Calculated properties

B3LYP, of the electrons alone, at long wavelengths predicts that KNbO₃ (potassium niobate) (Pm-3m, no. 221) has a birefringence of 0.000 and a refractive index of 2.302. Measurements on KNbO3 (Amm2) find a size of the birefringence of 0.1478 (single crystal) and a refractive index of 2.3.
HSE06, of the electrons alone, at long wavelengths predicts that Sr3Al2O6 (I4/mmm) has a birefringence of 0.009 and a refractive index of 1.813. As measured, Sr3Al2O6 (Pa-3) has a refractive index of 1.728 (powder, at 589 nm, grain immersion).
AMSET (on r2SCAN's bands) predicts that DyOF (R-3m) has a mobility of electrons in the photodiode of 13.3 cm²/(V s) and a mobility of holes in the photodiode of 4.6 cm²/(V s).
DFT-HSE06 gives Cd₂GeSe₄ (I-42m, no. 121) a volume of 29.0 Å³/atom.
Boltzmann equation in r2SCAN, with Ba's mass set to 40.1 gives BaSb₂O₆ (barium antimonate) (P-31m, no. 162) (temperature: 300, mass of: Ba, mass: 40.1) a mean lattice thermal conductivity at 300 K by the Boltzmann equation in r2SCAN, with one element's mass changed of 10.09 W/(m K), a lattice thermal conductivity in its best direction at 300 K by the Boltzmann equation in r2SCAN, with one element's mass changed of 12.90 W/(m K), a lattice thermal conductivity in its worst direction at 300 K by the Boltzmann equation in r2SCAN, with one element's mass changed of 4.47 W/(m K), a ratio of the best direction's lattice thermal conductivity to the worst's at 300 K by the Boltzmann equation in r2SCAN, with one element's mass changed of 2.89, a mean lattice thermal conductivity with one isotope of each element at 300 K by the Boltzmann equation in r2SCAN, with one element's mass changed of 10.13 W/(m K) and a mean width of the phonons, as a share of their frequency, at 300 K by the Boltzmann equation in r2SCAN, with one element's mass changed of 1.06 %.
r2SCAN+U predicts that Ca₈Fe₅Al₃O₂₀ (Pm, no. 6) has a volume of 12.1 Å³/atom.
DFT-PBEsol predicts that Hf₃Rh (I-42m, no. 121) has a magnetic moment of 0.00 μB/atom.
DFT-r2SCAN predicts that Tl₂CeCu₂Se₄ (C2/m, no. 12) has a formation energy of -0.91 eV/atom.
strained cells' levels (r2SCAN, without spin-orbit coupling) predicts that Cu₃TaTe₂Se₂ (Cmm2, no. 35) has a holes' deformation potential of 1.1 eV.
DFT-r2SCAN predicts that Sr₂CaSn₂N₂ (P2₁/m, no. 11) has a resistivity at 300 K of 37.5 μΩ cm.
r2SCAN+rVV10 gives Hg₈In(1 0 0) (I4/mmm, no. 139) a surface energy of 0.50 J/m2.
derived from AMSET without the carriers' screening of phonons (r2SCAN's bands fitted to HSE06's, with spin-orbit coupling), and from the phonons' Boltzmann equation (r2SCAN+rVV10) gives Cd₂SiS₄ (I-42m, no. 121) a peak figure of merit with holes at 600 K for the lattice scaled from 300 K of 0.108.
DFT-r2SCAN predicts that BeCdSn2As4 (I-4) has a formation energy of -0.20 eV/atom.
DFT-r2SCAN gives Cu₂In₂Te₃S (C2, no. 5) an electronic permittivity by r2SCAN of 11.34.
AMSET without the carriers' screening of phonons (r2SCAN's bands fitted to HSE06's, with spin-orbit coupling) predicts that RbNaTe (P4/nmm) has a mobility of holes at 600 K by AMSET of 2 cm²/(V s), a peak power factor with holes at 600 K by AMSET of 1.2 μW/(cm K²), a Seebeck coefficient with 10¹⁹ holes per cm³ at 600 K by AMSET of 412 μV/K, a peak figure of merit with holes at 600 K for an assumed lattice of 0.07, a mobility of holes at 600 K by AMSET along the second-best axis of 2 cm²/(V s) and a rate at which polar phonons scatter holes in the pure crystal at 600 K of 702.2 per ps.
r2SCAN, for the best-conducting or the mean polarisation gives Hf₃C₂N (Immm, no. 71) (remark: above a zero of ε1 at 1.81 eV that is too damped to count) an energy of the lowest plasmon for the best-conducting or the mean polarisation of 22.04 eV.